Calculated properties

crystal & symmetry & functional & remark & maximum zone-center phonon frequency (no LO-TO splitting) [cm-1] & experiment \\
\hline
MgCaGe$_{2}$Si$_{2}$ & R3m, no. 160 & GGA-PBEsol & without LO-TO splitting & 404 & - \\
AlMoTiC & P-3m1, no. 164 & GGA-PBEsol & without LO-TO splitting & 665 & - \\
ordered InTe$_{0.5}$Se$_{0.5}$ & R3m, no. 160 & PBE+D4 & without LO-TO splitting & 208 & - \\
Hf3TiC4 & P4/mmm & GGA-PBEsol & without LO-TO splitting & 715 & - \\
ordered BiSbSe$_{1.5}$Te$_{1.5}$ & Cm, no. 8 & GGA-PBE & without LO-TO splitting & 170 & - \\
graphite (carbon) & P6$_{3}$/mmc, no. 194 & DFT-LDA & without LO-TO splitting & 1612 & highest zone-centre phonon = 1338 cm⁻¹ (polycrystal, UV Raman) \\
SnPb$_{3}$SeTe$_{3}$ & P4/mmm, no. 123 & GGA-PBE & without LO-TO splitting & 112 & - \\
WMoNi4 & C2/m & PET-OMat-S (machine-learned potential) & without LO-TO splitting & 270 & - \\
KCsTe$_{3}$ & Cmc2$_{1}$, no. 36 & GGA-PBE & without LO-TO splitting & 147 & - \\
AlGaNP & P3m1, no. 156 & GGA-PBEsol & without LO-TO splitting & 682 & - \\
NiPdGe$_{2}$ & Pmn2$_{1}$, no. 31 & PET-OMat-S (machine-learned potential) & without LO-TO splitting & 254 & - \\
NbGaSi$_{2}$ & P2$_{1}$, no. 4 & MACE-MPA-0 (machine-learned potential) & without LO-TO splitting & 307 & - \\
NaCoOTe & R3m & GGA-PBEsol & without LO-TO splitting & 367 & - \\
InBP$_{2}$ & R3m, no. 160 & MACE-MPA-0 (machine-learned potential) & without LO-TO splitting & 596 & - \\
AlRu$_{3}$ & Immm, no. 71 & SevenNet-l3i5 (machine-learned potential) & doubtful: it relaxed to a cell whose proportions differ from the given one's by over 8%; without LO-TO splitting & 296 & - \\
VTi$_{2}$Zr$_{2}$N$_{5}$ & Imm2, no. 44 & PET-OMat-S (machine-learned potential) & without LO-TO splitting & 564 & - \\